Calculations on tetragonal PdAuCa2 [P4/mmm, #123] with HSE12s yield a computed band gap of 0.00 eV. With HSE06, we obtain for alpha-SnS [Pnma] (+2% biaxial strain in the (100) plane) (remark: doubtful: the result may owe much to the strain of another method's geometry) a computed band gap of 1.65 eV. In the lab, unstrained SnS (Pnma) shows a band gap of 1.01 eV (powder, diffuse reflectance spectroscopy). Calculations on LaYCd2 [Fm-3m] with WC yield a computed band gap of 0.00 eV. Calculations on SrYAl2Ga2 [Imm2] with HSE06 yield a computed band gap of 0.00 eV. Calculations on Na2AgNbO4 [I-42m] with HSE06 yield a computed band gap of 3.39 eV. With LDA, we obtain for tetragonal AlGa2InSb4 [I-4, #82] a computed band gap of 0.38 eV. With HSE06, we obtain for L21 InPd2Mn (P = 10 GPa) a computed band gap of 0.00 eV. With HSE06, we obtain for tetragonal Ca4S3Se [P4/mmm, #123] (P = 0.5 GPa) a computed band gap of 3.22 eV.